Crystal	Space group	System	Functional	Remark	Result	lab value
GaNi2Al	Fm-3m	-	r2SCAN meta-GGA	-	near-Fermi-level density of states (DOS, window half-width ≈ 0.2 eV) 0.407 states/eV per atom; average Fermi velocity 7.420 10⁵ m/s; isotropic shear modulus μ (Hill approximation) 64.51 GPa; Young's modulus (Voigt–Reuss–Hill average) 172.7 GPa; elastic constant C11 210.7 GPa; elastic constant C12 161.7 GPa	-
hexagonal NbW2CN2	#187	uniaxially strained by +2.4% along [0001]	PET-OMAD-S (machine-learned potential)	-	E_strained − E_unstrained 10.54 meV per atom; σ_uniaxial (tensile > 0) 13.41 GPa	-
monoclinic TaNb3N4	#12	external pressure of 10 GPa	DFT (PBEsol)	-	V/N 10 A^3/atom	-
tetragonal AgZn	#123	initial space group Cmmm	MACE-MPA-0 (machine-learned potential)	doubtful	V/N 16 A^3/atom	AgZn (Pm-3m): volume 15.72 Å³/atom (diffraction)
trigonal titanium diselenide	#164	lattice fixed to that of SnSe2	r2SCAN+rVV10	doubtful	near-Fermi-level density of states (DOS, window half-width ≈ 0.2 eV) 0.168 states/eV per atom	-
rhombohedral Zr2Ti3N5	#166	biaxially strained by -1% in the (0001) plane	PET-MAD-S 1.6 (machine-learned potential)	-	V/N 10 A^3/atom	-
trigonal NaMn7O7F	#156	uniaxially strained by -0.8% along [0001]	DFT (PBE)	not the ground state	V/N 14 A^3/atom	-
Pd2CdAl3	Fmm2	-	PET-OMat-S (machine-learned potential)	-	incompressibility 87 GPa	-
hexagonal-diamond germanium	#194	-	r2SCAN meta-GGA	-	isotropic shear modulus μ (Hill approximation) 55.06 GPa; Young's modulus (Voigt–Reuss–Hill average) 131.5 GPa; elastic constant C11 153.0 GPa; elastic constant C12 37.45 GPa; elastic constant C13 22.04 GPa; elastic constant C33 176.4 GPa	Ge (Fd-3m): shear modulus 54.5 GPa (isotropic aggregate from single-crystal data), Young's modulus 131.6 GPa (isotropic aggregate from single-crystal data)
hexagonal Ti2SiGe	#187	biaxially strained by -0.8% in the (0001) plane	optB88-vdW	-	lowest Γ-point phonon frequency excluding acoustic modes (imaginary reported as negative) 173.5 cm^-1	-
rutile TiO2	P42/mnm	-2% biaxial strain in the (001) plane	PET-OMat-S (machine-learned potential)	-	V/N 10 A^3/atom	unstrained TiO2 (P42/mnm): volume 10.41 Å³/atom (diffraction)
monoclinic VPtS2Se2	#10	-	DFT-LDA	-	net magnetic moment μ 0.2 μB/atom	-